Computed values

crystal	symmetry	system	functional	remark	result	lab value
BaMn2Pb2	I4/mmm, no. 139	with the lattice vectors of BaMn2Sn2	DFT-HSE06	-	net magnetic moment 0.0 μB per atom	-
CCl4	Fdd2, no. 43	-	PBEsol+D3	-	mean electron effective mass 2.30 electron masses	-
CrAs2	Pnnm, no. 58	ferromagnetic alignment	DFT-PBEsol	-	net magnetic moment 0.7 μB per atom	-
NbAu6Ag	C2/m	-	DFT-PBEsol	-	volume 17 Å³ per atom	-
AlCo	Pnma, no. 62	-	DFT-PBEsol	-	density of states within about 0.2 eV of the Fermi level 0.896 states/eV per atom; shear modulus (Hill average) 49.12 GPa; Young's modulus (Hill average) 134.8 GPa; Poisson's ratio (Hill average) 0.373; longitudinal speed of sound in a polycrystal 6.296 km/s; transverse speed of sound in a polycrystal 2.836 km/s	AlCo (Pm-3m): Young's modulus 300 GPa
Mg2HfBiO6	R3	+2.4% biaxial strain in the (0001) plane	DFT-r2SCAN	doubtful	energy relative to the unstrained cell 12.47 meV/atom	-
Ce2Zn17	R-3m, no. 166	-	DFT-PBEsol	-	density 7.817 g/cm³; mean distance to the nearest neighbour 2.605 Å; lattice constant a 8.875 Å; lattice constant c 13.00 Å; mean distance from the Ce site to its 19 nearest neighbours 3.253 Å	a = 9.091, c = 13.285 Å (diffraction)
CrSb2	Pnn2	+2% uniaxial strain along [100]	DFT-PBEsol	-	longest distance from Cr to its first shell of neighbours 2.695 Å; mean transverse strain -0.628 %	-
V5S4	I4/m, no. 87	+1.2% (100) biaxial strain	TASK	-	density of states within about 0.2 eV of the Fermi level 0.593 states/eV per atom	-
ZrHfO4	R-3m, no. 166	-	DFT-PBEsol	-	formation energy -3.6 eV per atom	-
PtPd2Al	P4/mmm, no. 123	-	RPA@r²SCAN	-	formation energy -0.7 eV per atom	-
SrPtCuZn	R3m	-	DFT-PBEsol	-	formation energy -0.5 eV per atom	-
C6Br4O6Ru2	C2/m, no. 12	external pressure of 8 GPa	DFT (LDA)	-	calculated band gap 1.9 eV	-
LaKSeTe	R3m	-	DFT-r2SCAN	-	bulk modulus 30 GPa	-
stannite Cu2HgSnSe4	-	+1.2% (001) biaxial strain	DFT-PBEsol	-	volume 24 Å³ per atom	unstrained Cu2HgSnSe4 (I-42m): volume 24.25 Å³/atom (diffraction)
Ga4AlAs3Sb2	Imm2	at 1 GPa	DFT-PBEsol	-	calculated band gap 0.3 eV	-
MoPF6	R-3, no. 148	-	WC	-	largest spin moment on one atom 1.685 μB	-
FrAg2CuSe2	C2/m	-	DFT-r2SCAN	-	volume 34 Å³ per atom	-
Ba2Ir2Al7Cd	P2/m, no. 10	-	MACE-MPA-0 (machine-learned potential)	-	bulk modulus 59 GPa	-
V5Ir	Cmmm, no. 65	external pressure of 4 GPa	PET-OMat-S (machine-learned potential)	-	volume 13 Å³ per atom	-
YHfPt2	P4/mmm, no. 123	-	DFT-r2SCAN	-	volume 20 Å³ per atom	-
Ag6Ge2O7	P21	-1% uniaxial strain along [001]	DFT-HSE06	-	calculated smallest direct gap 1.414 eV; energy relative to the unstrained cell 0.120 meV/atom; uniaxial stress, positive in tension -0.300 GPa	-
D022 VPt3	I4/mmm, no. 139	ferromagnetically ordered	TM	-	net magnetic moment 0.2 μB per atom	VPt3 (I4/mmm): saturation moment per atom 0.025 μB (4.2 K, high-field magnetization to 150 kOe)
Nb2Ti3Mo4	P-3m1	-	MACE-MPA-0 (machine-learned potential)	-	shear modulus (Hill average) 54.81 GPa; Young's modulus (Hill average) 149.4 GPa; elastic constant C11 258.1 GPa; elastic constant C12 138.6 GPa; elastic constant C13 147.9 GPa; elastic constant C33 246.8 GPa	-
CdZn4S2Se3	I-4m2, no. 119	-	PBEsol+D3(BJ)	-	elastic constant C33 99.93 GPa; elastic constant C44 34.36 GPa; Poisson's ratio (Hill average) 0.341; longitudinal speed of sound in a polycrystal 4.618 km/s; transverse speed of sound in a polycrystal 2.269 km/s; elastic Debye temperature 270.5 K	-
Pt4CuAl5	P4/mmm	-	DFT-PBEsol	doubtful: two programs disagree under PBEsol	refractive index at 589 nm 2.044; refractive index at 193 nm 1.698	-
CoAlGe	P4/nmm	-	MACE-MPA-0 (machine-learned potential)	-	lowest optical phonon at the zone centre (negative if imaginary) 138.0 cm⁻¹	-
Pd4AuCuSn2	Pmmm, no. 47	-4.5% biaxial (001) strain at constant perpendicular cell length	PET-OMat-S (machine-learned potential)	-	lowest optical phonon at the zone centre (negative if imaginary) 66.49 cm⁻¹	-
orthorhombic Bi2Se3	Pnma	+1.5% biaxial strain in the (001) plane, other dimensions held	DFT-PBEsol	-	mean electron effective mass 0.27 electron masses	unstrained Bi2Se3 (trigonal, R-3m): electron mass 0.15 m_e (density-of-states)
Cd3ZnS3Se	Amm2, no. 38	-	DFT-r2SCAN	-	calculated smallest direct gap 1.255 eV	-
thiourea (CH4N2S) phase VI	Pnma	at 2 GPa	DFT (LDA)	-	calculated band gap 2.9 eV	-
Rh5PtAl6	Cmmm, no. 65	-	vdW-DF-C09	-	formation energy -1.0 eV per atom	-